Calculated properties

PET-MAD-S 1.6 (machine-learned potential) run on InBNSb (space group R3m) finished: atomic volume = 17.4 Å³/atom
PBE run on wurtzite gallium antimonide (space group P63mc) (remark: doubtful) finished: Hill-averaged shear modulus GH = 26.88 GPa, isotropic Young's modulus in the Voigt–Reuss–Hill (VRH) scheme = 67.29 GPa, C11 = 82.94 GPa, C12 = 32.95 GPa, C13 = 18.22 GPa, C33 = 101.8 GPa [experiment: GaSb (cubic, F-43m): Young's modulus 76 GPa (298 K); GaSb (phase not stated): shear modulus 34.2 GPa (isotropic average)]
HSE06 run on zinc iodide, two-dimensional crystal finished: electron affinity χ = 2.89 eV
LDA run on MgPbF4 (space group Pmn21) (remark: doubtful: it includes the strain energy of another functional's geometry) finished: formation energy per atom = -2.98 eV per atom
r2SCAN run on In3AlP4 (space group P-43m), +2.4% biaxial strain in the (001) plane finished: hole eff. mass (directional harmonic avg.) = 0.245 m_0, energy difference ΔE with respect to the unstrained lattice = 8.559 meV per atom, avg. in-plane stress (+ = tension) = 2.296 GPa
PBEsol run on CsTlBr3 (space group Pm-3m) finished: average DOS within approximately ±0.2 eV of the Fermi level = 0.226 states/eV per atom
MACE-MPA-0 (machine-learned potential) run on lanthanum lutetium oxide (space group P21/m) finished: lowest ω_opt(Γ) (< 0 if imaginary) = 72.77 1/cm
SevenNet-l3i5 (machine-learned potential) run on Pd3Ni3GeSi2 (space group P-6), at a pressure of 12 GPa finished: atomic volume = 12.4 Å³/atom
PW91 run on MoReS4, two-dimensional crystal finished: average DOS within approximately ±0.2 eV of the Fermi level = 0.551 states/eV per atom
optB88-vdW run on antifluorite sodium oxide, shear strain of +1.5% between the [001] and [110] directions finished: energy difference ΔE with respect to the unstrained lattice = 0.401 meV per atom, τ_shear = 0.530 GPa
HSEsol run on alpha-cristobalite silica finished: computed smallest direct gap = 7.310 eV [experiment: SiO2 (P42/mnm): optical gap 8.75 eV (single crystal, 290 K, optical absorption threshold)]
r2SCAN+D3(BJ) run on Hf2ZrS2Se4 (space group Cm), at a pressure of 8 GPa finished: atomic volume = 21.0 Å³/atom